When rhombohedral GaCuPdLa (No. 160) is calculated with r2SCAN+SOC, the computed band gap is 0.00 eV. We ran GGA-PBEsol on tetragonal Ti4NO (No. 109) and found that its computed band gap is 0.00 eV. When B2 CoAl (Pm-3m) is calculated with r2SCAN-L, the volume is 11.3 Å³ per atom. When orthorhombic AgNi3 (No. 25) is calculated with WC, the formation energy is 0.27 eV per atom. We ran GGA-PBEsol on tetragonal Sn2Au2Y (No. 129) (on the lattice of YCu2Sn2) and found that its density of states within about 0.2 eV of the Fermi level is 0.341 states/eV per atom. We ran r2SCAN+rVV10 on monoclinic SnAsS3 (No. 12) and found that its hole mass (harmonic mean over directions) is 0.665 m_e and its median energy of the optical transitions is 4.105 eV. When triclinic SnRh4Y2Mg2Si3 (No. 2) (P-1 order with 42% unlike pairs) is calculated with rev-vdW-DF2 (remark: doubtful: it includes the strain energy of another functional's geometry), the energy relative to the Cm order is -7.662 meV/atom. When orthorhombic Ni5Nb2Ta2 (No. 71) (on the lattice of Ta2Nb2Ir5) is calculated with GGA-PBEsol, the elastic Debye temperature is 243.2 K. We ran GGA-PBEsol on hexagonal NaRbCsAs (No. 186) (at 1 GPa) (remark: doubtful: two programs disagree under PBEsol) and found that its hole mass (harmonic mean over directions) is 2.983 m_e. When orthorhombic NiTa5 (No. 65) is calculated with WC (remark: doubtful: it includes the strain energy of another functional's geometry), the energy relative to the P4/mmm structure is 18.04 meV/atom. When trigonal Pt2VSe5Te (No. 156) is calculated with r2SCAN+SOC, the computed band gap is 0.00 eV. We ran MS-PBEl on tetragonal Pt2BaB2 (No. 139) and found that its volume is 17.6 Å³ per atom. When orthorhombic Sc4GeTe3 (No. 65) (Cmmm order) is calculated with r2SCAN-L, the density of states within about 0.4 eV of the Fermi level is 0.532 states/eV per atom. We ran HSE on rhombohedral KB2SbO6 (No. 148) and found that its computed band gap is 5.46 eV. When In2Al6As7P (P3m1) is calculated with PET-OMat-S (machine-learned potential), the lowest optical phonon at the zone centre (negative if imaginary) is 30.11 cm⁻¹. When rhombohedral ZrTeHI (No. 160) is calculated with HSE06+D3(BJ), the mean electron effective mass is 0.52 electron masses. We ran r2SCAN+rVV10 on trigonal PtSnTiS6 (No. 156) and found that its computed smallest direct gap is 0.670 eV. When tetragonal Al5CuPtNi (No. 99) is calculated with r²SCAN, the reflectance at 589 nm is 68.61 %, the refractive index at 589 nm is 2.826, the extinction coefficient at 589 nm is 4.624, the refractive index at 193 nm is 1.108 and the extinction coefficient at 193 nm is 2.028. When cubic IrTi3N (No. 221) is calculated with r²SCAN, the density of states within about 0.2 eV of the Fermi level is 0.639 states/eV per atom, the shear modulus (Hill average) is 99.30 GPa, the Young's modulus (Hill average) is 259.8 GPa, the elastic constant C11 is 406.0 GPa, the elastic constant C12 is 136.0 GPa and the elastic constant C44 is 80.71 GPa. We ran HISS on tetragonal V3Se (No. 121) and found that its density of states within about 0.4 eV of the Fermi level is 0.482 states/eV per atom. When monoclinic Pb5SrTe6 (No. 12) is calculated with HSE, the computed smallest direct gap is 1.570 eV and the hole mass (harmonic mean over directions) is 0.219 m_e. We ran r2SCANh on monoclinic Ti3SrO7 (No. 11) (-2% uniaxial strain along [100]) and found that its computed band gap is 3.70 eV. When Fe2Co2Ni5 (C2/m) is calculated with BEEF-vdW, the net magnetic moment is 1.29 μB per atom. We ran optPBE-vdW on SbTeSe4 (C2/m) (remark: doubtful: it includes the strain energy of another functional's geometry) and found that its energy relative to the P2/m order is -0.595 meV/atom. When tetragonal Au5Si3 (No. 123) is calculated with r²SCAN, the formation energy is 0.26 eV per atom. We ran HSE06+D3(BJ) on monoclinic MoW2S4Te2 (No. 8) (-2% uniaxial strain along [010]) and found that its computed band gap is 1.26 eV. We ran GGA-PBEsol on tetragonal Ni2W (No. 139) (on the lattice of NbNi2) and found that its elastic constant C44 is 91.39 GPa. When CdTe (F-43m) is measured, the volume is 34.01 Å³/atom (diffraction). When CdTe (Pm-3m) is calculated with GGA-PBEsol, the volume is 25.2 Å³ per atom. We ran r²SCAN on monoclinic Pb2SiGe2 (No. 8) (+1% uniaxial strain along [100]) and found that its lattice constant a is 22.89 Å, its lattice constant b is 4.227 Å, its lattice constant c is 6.196 Å, its density is 6.758 g/cm³, its mean distance to the nearest neighbour is 2.547 Å and its shortest distance from Ge to its first shell of neighbours is 2.409 Å. When orthorhombic PtGe3Ni2Si3 (No. 38) (at 8 GPa) is calculated with r²SCAN (remark: doubtful), the density of states within about 0.2 eV of the Fermi level is 0.361 states/eV per atom. We ran EAM (force field) on triclinic PdNiCo2Fe (No. 2) (P-1 order with 60% unlike pairs) and found that its volume is 12.0 Å³ per atom. We ran LAK on Ta5Cr4 (I4/mmm) (-2% biaxial strain in the (110) plane) and found that its computed band gap is 0.00 eV.